At the PBE+D3(BJ) level, HfPtS4 (P2/m) (-1.6% uniaxial strain along [001]) shows a lattice constant a of 5.651 Å, a lattice constant b of 3.605 Å, a unit-cell parameter c of 5.789 Å, a crystal density of 7.075 g/cc, an average distance from each atom to its closest neighbor of 2.444 Å and a shortest Pt–X distance (X in the first shell) of 2.420 Å. According to DFT (PBEsol), ZrWC$_2$ (P-6m2, #187) ([1-100] axis strained uniaxially by +1.2%) has a lattice constant a of 3.063 Å, a unit-cell parameter c of 5.775 Å, a crystal density of 10.67 g/cc, an average distance from each atom to its closest neighbor of 2.234 Å, a shortest Zr–X distance (X in the first shell) of 2.365 Å and a d$_{max}$ from Zr to its first coordination shell of 2.365 Å. According to DFT (PBE), CrTiCN (Pmmm, #47) (-1.2% biaxial strain parallel to (001)) has a lattice constant a of 2.940 Å, a lattice constant b of 2.996 Å, a unit-cell parameter c of 4.196 Å, a crystal density of 5.656 g/cc, an average distance from each atom to its closest neighbor of 2.098 Å and a shortest C–X distance (X in the first shell) of 2.098 Å. According to DFT (PBEsol), orthorhombic perovskite ScAlO$_3$ (+0.75% biaxial strain parallel to (010)) has a lattice constant a of 5.265 Å, a lattice constant b of 7.160 Å, a unit-cell parameter c of 4.962 Å, a crystal density of 4.259 g/cc, an average distance from each atom to its closest neighbor of 1.932 Å and a shortest O–X distance (X in the first shell) of 1.895 Å. As measured, ScAlO3 (Pnma) has a = 5.232, b = 7.204, c = 4.937 Å (diffraction, on the paper's own axes). As measured, unstrained ScAlO3 (perovskite, Pnma) has a density of 4.28 g/cm³. According to DFT (PBE), TiCoNiSi$_3$ (R3m, #160) has a lattice constant a of 3.841 Å, a unit-cell parameter c of 19.53 Å, a crystal density of 4.987 g/cc, an average distance from each atom to its closest neighbor of 2.341 Å, a shortest Ni–X distance (X in the first shell) of 2.377 Å and a d$_{max}$ from Ni to its first coordination shell of 2.533 Å. According to DFT-LDA, ScBiFe$_2$O$_6$ (R3, #146) (-4.5% biaxial strain parallel to (0001)) has a lattice constant a of 4.997 Å. According to DFT (PBEsol), Ga$_2$AlN$_3$ (Cm, #8) has a lattice constant a of 11.62 Å, a lattice constant b of 3.158 Å, a unit-cell parameter c of 7.494 Å, a crystal density of 5.215 g/cc, an average distance from each atom to its closest neighbor of 1.916 Å and a β (conventional cell) of 105.1 deg. According to DFT (PBE), Mn2AuIn (P4/mmm) (+1% biaxial strain in the (110) plane) has a lattice constant a of 3.424 Å, a unit-cell parameter c of 5.980 Å, a crystal density of 9.987 g/cc, an average distance from each atom to its closest neighbor of 2.781 Å, a shortest In–X distance (X in the first shell) of 2.900 Å and a d$_{max}$ from In to its first coordination shell of 2.990 Å.